Calculated properties

SevenNet-0 (machine-learned potential) predicts that La2Hf2O5Se2 (I4/mmm) (+0.75% biaxial strain parallel to (001)) has a volume of 19 Å³/atom.
mBJ predicts that BaLi4Sb2 (R-3m) (+6.75% shear strain between [0001] and [11-20]) has a theoretical band gap of 1.0 eV.
HSE06 predicts that 2H-SrNiO3 has a lattice constant a of 5.385 Å, a lattice constant c of 4.733 Å, a density of 5.430 g/cm³ and a mean distance to the nearest neighbour of 2.016 Å. As measured, it has a = 5.354, c = 4.856 Å (powder X-ray diffraction).
rSCAN predicts that CsLiTeSe (P3m1) has a volume of 37 Å³/atom.
MACE-MPA-0 (machine-learned potential) gives LuOs2Ge2 (I4/mmm) a shear modulus (Hill average) of 42.20 GPa, a Young's modulus (Hill average) of 116.5 GPa, an elastic constant C11 of 220.2 GPa, an elastic constant C12 of 111.0 GPa, an elastic constant C13 of 143.3 GPa and an elastic constant C33 of 236.1 GPa.
SevenNet-0 (machine-learned potential) predicts that BaLaO6I (P312) has a shear modulus (Hill average) of 26.99 GPa, a Young's modulus (Hill average) of 71.28 GPa, an elastic constant C11 of 145.2 GPa, an elastic constant C12 of 89.91 GPa, an elastic constant C13 of 38.11 GPa and an elastic constant C33 of 61.55 GPa.
PET-OMAD-S (machine-learned potential) predicts that AlSb (R-3m) has a volume of 22 Å³/atom. Measurements on AlSb (F-43m) find a volume of 28.86 Å³/atom (diffraction).
PET-MAD-S 1.6 (machine-learned potential) predicts that In4AlP4Sb (Imm2) (-1.5% biaxial strain in the (001) plane) has an energy relative to the unstrained cell of 3.111 meV/atom and a mean in-plane stress, positive in tension of -1.280 GPa.
LAK predicts that Mo3Ga2 (P4/mbm) has a density of states within about 0.2 eV of the Fermi level of 0.698 states/eV per atom.
PET-OMAD-S (machine-learned potential) predicts that IrNiSi4 (R-3m) (+1.6% uniaxial strain along [0001]) has a volume of 14 Å³/atom.
PET-OMat-S (machine-learned potential) gives Zr2Ti2Cr3N7 (R3m) a shear modulus (Hill average) of 143.9 GPa, a Young's modulus (Hill average) of 355.2 GPa, an elastic constant C11 of 441.3 GPa, an elastic constant C12 of 141.0 GPa, an elastic constant C13 of 126.8 GPa and an elastic constant C33 of 348.8 GPa.
SOGGA gives TiAu2 (I4/mmm) (+0.75% biaxial strain parallel to (110)) a volume of 16 Å³/atom. When unstrained TiAu2 (I4/mmm) is measured, the volume is 16.74 Å³/atom (diffraction).
HSE06 predicts that MgWN2 (P63/mmc) (+2% biaxial strain parallel to (0001)) has a volume of 10 Å³/atom.
HSE06 gives C3H9Br2IS (C2/c) a volume of 17 Å³/atom. Measurements on C3H9Br2IS (C2/c) find a volume of 15.46 Å³/atom (293 K, diffraction).
r²SCAN predicts that PuS (Pm-3m) has a formation energy of -2.0 eV/atom. As measured, PuS (Fm-3m) has a formation enthalpy of -105 kcal/mol (298 K).
HSE06+BSE gives double perovskite Sr2AlTaO6 (Fm-3m) (+1% biaxial strain parallel to (110)) a binding energy of the lowest direct exciton of 0.694 eV, a reflectance at 589 nm of 13.87 % and a refractive index at 589 nm of 2.187.
PBEsol+DMFT predicts that Hf2Ti2Cr3N7 (R3m) has a largest lasting moment of a d shell in the paramagnet of 1.924 μB and a largest instantaneous moment of a d shell of 2.450 μB.
PET-MAD-S 1.6 (machine-learned potential) gives SrTa2Nb2O11 (Cm) (remark: without LO-TO splitting) a highest zone-center phonon of 967 cm-1.
PBEsol predicts that Li2PdSe2 (Cmc21) has a lowest optical phonon at the zone centre (negative if imaginary) of 20.39 cm⁻¹.
r²SCAN predicts that SrC6 (Pm-3m) (remark: doubtful) has a density of 3.832 g/cm³ and a mean distance from the C site to its 5 nearest neighbours of 1.847 Å.
PBEsol predicts that CrCd3Te4 (P-43m) has a magnetic moment of 0.5 μB/atom.
PBEsol gives Zr5W4 (I4/mmm) a volume of 19 Å³/atom.
PBEsol gives CaPdNi (Imma) a density of 6.875 g/cm³, a mean distance to the nearest neighbour of 2.697 Å, a lattice constant a of 5.036 Å, a lattice constant b of 5.399 Å, a lattice constant c of 7.290 Å and a mean distance from the Ni site to its 6 nearest neighbours of 2.569 Å.
MACE-MPA-0 (machine-learned potential) predicts that USbS (I4/mmm) has a bulk modulus of 67 GPa.
WC predicts that Ir8Ni3 (C2/m) has a density of states within about 0.4 eV of the Fermi level of 1.200 states/eV per atom.
optPBE-vdW gives Ga4Al4P5As3 (P3m1) a hole mass (harmonic mean over directions) of 0.261 m_e.
PBEsol predicts that Li2HgSiSe4 (Ama2) has a volume of 24 Å³/atom.
LDA predicts that C10H4N2S2 (P-1) (+1% biaxial strain parallel to (010)) has a hole mass (harmonic mean over directions) of 2.094 m_e.
PET-OMat-S (machine-learned potential) gives Al8PAs5Sb2 (R3m) (remark: without LO-TO splitting) a highest zone-center phonon of 424 cm-1.
r²SCAN gives Mg3ZnSTeSe2 (Amm2) a shear modulus (Hill average) of 19.10 GPa, a Young's modulus (Hill average) of 50.77 GPa, a Poisson's ratio (Hill average) of 0.329, a longitudinal speed of sound in a polycrystal of 4.549 km/s and a transverse speed of sound in a polycrystal of 2.296 km/s.
PBEsol gives Zr4PSe5 (C2/m) (+2.4% biaxial strain parallel to (001)) a density of states within about 0.2 eV of the Fermi level of 0.361 states/eV per atom, an energy relative to the unstrained cell of 12.21 meV/atom and a mean in-plane stress, positive in tension of 3.536 GPa.
HSE06 predicts that CuAu-ordered CuInS2 (-1.6% biaxial strain parallel to (001)) has a strain normal to the (001) plane of 2.125 %.